formula	space group	case	method	result	experiment
rock-salt scandium monoselenide	Fm-3m	+2.4% axial strain in the [111] direction	DFT (PBEsol)	mean atomic volume 19.8 Å³/atom	unstrained ScSe (Fm-3m): volume 20.09 Å³/atom (diffraction)
GeSiO4	Cmmm	-1.6% axial strain in the [100] direction	DFT (PBE)	reciprocal of the direction-averaged inverse hole effective mass 1.265 m_0	-
Ti4IrCo6Ge6	Im-3m	-	DFT (PBE)	net magnetization 0.00 μ_B/atom	-
Zn3SiO5	P4/nmm	biaxial ε∥ = +1%, (001) plane	DFT-LDA	me* 0.27 m_0	-
delta′-niobium mononitride	-	initially NiAs-type	DFT (PBE)	ΔEf -0.98 eV per atom	NbN (phase not stated): formation enthalpy -59 kcal/mol (298 K)
orthorhombic lanthanum dititanate	Cmc21	[010] axis strained by -3.6%, remaining dimensions unchanged	DFT (PBEsol)	me* 1.27 m_0	-
PtTe	P63/mmc	at 1 GPa	DFT (PBEsol)	a 4.212 Å; unit-cell edge length c 5.522 Å; volumetric mass density 12.63 g/cm^3; mean nearest-neighbour distance 2.779 Å; average nearest-neighbor distance at the 8-coordinate Pt site 2.788 Å	PtTe (P63/mmc) at ambient pressure: a = 4.111, c = 5.446 Å (diffraction)
21R-SiC	R3m	+4.5% shear strain between [0001] and [1-100]	DFT (PBEsol)	me* 0.45 m_0	unstrained SiC (phase not stated): electron mass 0.6 m_e